Computed values

Experimentally, PbI2 (layered hexagonal, P-3m1) has a highest zone-centre phonon of 94.1 cm⁻¹ (film, 300 K, Raman). At the r2SCAN+rVV10 level, 2H-PbI2 (remark: without LO-TO splitting) shows a highest zone-center phonon of 114 cm⁻¹.

At the r2SCAN+U level, CoSnO3 in R-3, #148 shows a rms displacement at 298 K (Co, c) of 0.077 Å, a rms displacement at 298 K (Co, perpendicular to c) of 0.068 Å, a rms displacement at 298 K (Sn, c) of 0.066 Å, a rms displacement at 298 K (Sn, perpendicular to c) of 0.057 Å, a rms displacement at 298 K (O, c) of 0.079 Å and a rms displacement at 298 K (O, perpendicular to c) of 0.072 Å.